FeRh$_5$ [P4/mmm, #123], at 15 GPa; r2SCAN+SOC (remark: not the ground state); net spin moment 0.50 μB/atom
Zr$_2$HfN$_3$ [P2$_1$/m, #11]; HSE; density of states within about 0.4 eV of the Fermi energy 0.261 states/eV per atom
AgFe$_2$Ti$_3$ [P4/mmm, #123]; EAM (force field); Hill shear modulus 37.25 GPa; E$_{VRH}$ 101.5 GPa; elastic constant C$_{11}$ 177.2 GPa; elastic constant C$_{12}$ 85.32 GPa; elastic constant C$_{13}$ 115.5 GPa; elastic constant C$_{33}$ 125.4 GPa
ordered SnCd$_{0.5}$Hg$_{0.5}$Se$_2$ [P2/m, #10]; r²SCAN; ρ 7.013 g/cc; mean nearest-neighbor separation 2.910 Å; lattice constant a 7.057 Å; b-axis length 4.095 Å; c-axis lattice parameter 7.098 Å; conventional-cell β 90.18 deg
C12H16Cl2AuN4O2 [P-1], -1.6% isotropic strain within the (001) plane; rVV10 (remark: doubtful: the average over energy may be far from the value at the Fermi level itself, and can even change the other way); density of states within about 0.4 eV of the Fermi energy 0.073 states/eV per atom
Cr2TiTe2Se2 [Cm], -0.5% uniaxial strain along [100]; GGA-PBEsol; net spin moment 0.92 μB/atom
TaTi$_5$ [P-62m, #189], under uniaxial strain of +1.2% in the [0001] direction; r2SCAN+SOC; density of states within about 0.2 eV of the Fermi energy 1.355 states/eV per atom; energy relative to the unstrained structure 1.452 meV per atom; uniaxial normal stress (compression negative) 2.027 GPa
Ce$_2$O$_2$Cl$_5$ [Cmmm, #65]; GGA-PBEsol; V/N 26.2 Å³/atom
sodium lanthanum oxide [I4$_1$/amd, #141]; QSGW; calculated band gap 6.11 eV
GeBi$_2$Se$_2$Te$_2$ [R-3m, #166]; GGA-PBEsol; V/N 27.5 Å³/atom
Ga$_4$Ni$_4$Ru$_3$FeMn$_4$ [P-43m, #215]; GGA-PBEsol; V/N 12.2 Å³/atom
Zr$_2$HfLuN$_4$ [P2/m, #10]; r²SCAN; enthalpy of formation -1.98 eV atom⁻¹
ordered Ba$_{0.5}$Sr$_{0.5}$Nb$_2$O$_6$ [P2/m, #10], biaxial ε$_∥$ = +2.4%, (100) plane; GGA-PBEsol; effective mass of electrons 0.75 m_0
Fe$_{13}$Ge$_3$ [Pm-3m, #221]; r²SCAN; net spin moment 2.09 μB/atom
WMn$_3$O$_6$ [R-3, #148]; r²SCAN (remark: not the ground state); lattice constant a 8.867 Å; c-axis lattice parameter 10.45 Å; ρ 6.229 g/cc; mean nearest-neighbor separation 1.973 Å; shortest center-to-vertex distance in the O coordination polyhedron 1.935 Å; d$_{max}$ from O to its first coordination shell 2.323 Å [experiment: a = 8.893, c = 10.478 Å (diffraction)]
AuIn2 [Fm-3m], -1.5% uniaxial strain along [111]; r²SCAN; density of states within about 0.2 eV of the Fermi energy 0.331 states/eV per atom; average band velocity magnitude at E$_F$ 11.97 10⁵ m/s; energy relative to the unstrained structure 0.431 meV per atom; uniaxial normal stress (compression negative) -0.774 GPa
Ir$_2$Sc$_4$Mg [R-3m, #166]; HSE03; calculated band gap 0.00 eV
ordered In$_{0.625}$Ga$_{0.375}$P [C2/m, #12]; GGA-PBEsol; enthalpy of formation -0.03 eV atom⁻¹
Pt$_2$WSe$_3$Te$_3$ [Cm, #8], at 4 GPa; r2SCAN+rVV10; V/N 22.1 Å³/atom
AgRu$_2$Nb [P4/mmm, #123]; PET-OMat-S (machine-learned potential); compression modulus 214 GPa
Fe2Te3 [R-3]; GGA-PBEsol; V/N 19.9 Å³/atom
In$_2$Rh [I4/mcm, #140]; GGA-PBEsol; density of states within about 0.4 eV of the Fermi energy 0.494 states/eV per atom; Hill shear modulus 40.54 GPa; E$_{VRH}$ 106.5 GPa; elastic constant C$_{11}$ 136.4 GPa; elastic constant C$_{12}$ 98.35 GPa; elastic constant C$_{13}$ 57.79 GPa
ordered TiIn$_{0.5}$Al$_{0.5}$ [P4/mmm, #123], biaxial ε$_∥$ = +1.6%, (100) plane; GGA-PBEsol; density of states within about 0.2 eV of the Fermi energy 0.844 states/eV per atom; average band velocity magnitude at E$_F$ 3.089 10⁵ m/s; energy relative to the unstrained structure 6.187 meV per atom; mean in-plane stress σ$_∥$ (positive = tensile) 3.435 GPa
Fe$_3$V [Pm-3n, #223]; HSE (remark: doubtful: it includes the strain energy of another functional's geometry); enthalpy of formation -0.08 eV atom⁻¹
CdZnAsH [R-3m]; GGA-PBEsol; V/N 16.2 Å³/atom
C$_6$H$_8$N$_2$O$_2$ [P2$_1$/c, #14]; r2SCAN+rVV10; V/N 8.3 Å³/atom [experiment: volume 8.64 Å³/atom (173 K, diffraction)]
CrIn$_2$O$_6$ [I-42m, #121]; r²SCAN; θ$_D$ from elastic constants 425.6 K
Ge$_2$ZnO$_2$Cl$_2$ [C2/m, #12]; HSE; calculated min. direct gap 3.587 eV
Al$_2$NiCo [I4/mmm, #139]; EAM (force field); compression modulus 117 GPa
WMo3 [P2/m], -0.75% uniaxial strain along [001]; EAM (force field); energy relative to the unstrained structure 0.983 meV per atom; uniaxial normal stress (compression negative) -2.665 GPa
Ti3MoC4 [R-3m]; HSE03; calculated band gap 0.00 eV
L10 MnGa [P4/mmm], +3% uniaxial strain along [110], other dimensions held; PBEsol+DMFT (remark: not the ground state); calculated band gap 0.00 eV